DFT results

Calculations on Mo₁₅Ta (Pm3̄m) (+1.5% isotropic strain within the (001) plane) with r²SCAN+SOC yield a density of states within about 0.4 eV of the Fermi energy of 0.570 states/eV per atom.

With SevenNet-0 (machine-learned potential), we obtain for NiRh₅ (Cmmm) (cell parameters taken from Rh₅Pt) a Voigt–Reuss–Hill shear modulus of 61.45 GPa, a Young's modulus (Voigt–Reuss–Hill average) of 167.3 GPa, a ν_VRH of 0.362, a longitudinal wave velocity of the polycrystalline aggregate of 5.088 km/s, a shear sound speed (polycrystalline) of 2.369 km/s and an elastic Debye temperature θD of 325.8 K.

With r²SCAN, we obtain for BaAl2O4 (P6322) a V/N of 14.9 Å³/atom. In experiments on BaAl2O4 (P6322), the volume is 14.82 Å³/atom (diffraction).

Calculations on BF₂ (P2₁/c) (at p = 0.5 GPa) with HSE06+D3 yield a distance from B to its farthest first-shell neighbor of 1.328 Å and a relative change in volume ΔV/V0 of -4.362 %.

With PBEsol, we obtain for Ag₂Ba₂Te₂Se (C2/m) a minimum optical phonon frequency ω_min at the Γ point (imaginary modes negative) of 36.61 cm^-1.

With r²SCAN, we obtain for TiHfGe₂O₈ (I4̄) (-0.8% isotropic strain within the (001) plane) a V/N of 9.8 Å³/atom.

With r²SCAN, we obtain for Ti₄K₂O₉ (C2/m) (under uniaxial strain of -1.2% in the [010] direction) (remark: doubtful: the k-points may have missed a band edge, or a crossing of bands) a me* of 2.42 m_e.

With vdW-DF, we obtain for RuIr3O8 (Immm) a density of states within about 0.4 eV of the Fermi energy of 0.515 states/eV per atom.